Simulation summary

1. Zn2SeS (P-4m2), neutral Li interstitial, under +2% of biaxial strain in the (001) plane, 32-atom cell, from the pure elements: DFT (PBEsol) defect formation energy 0.58 eV
2. B2 SrCd: LAK atomic volume 35.2 A^3/atom; vs lab value: volume = 32.07 Å³/atom (diffraction)
3. FeB-type titanium monosilicide (Pnma, No. 62), (100)-oriented surface, film thickness 6.5 Å: DFT (LDA) (remark: doubtful) DOS within ~0.2 eV of EF 0.615 states/eV per atom
4. orthorhombic CaZnF4 (Cmmm, No. 65): DFT (PBEsol) computed smallest direct gap 4.974 eV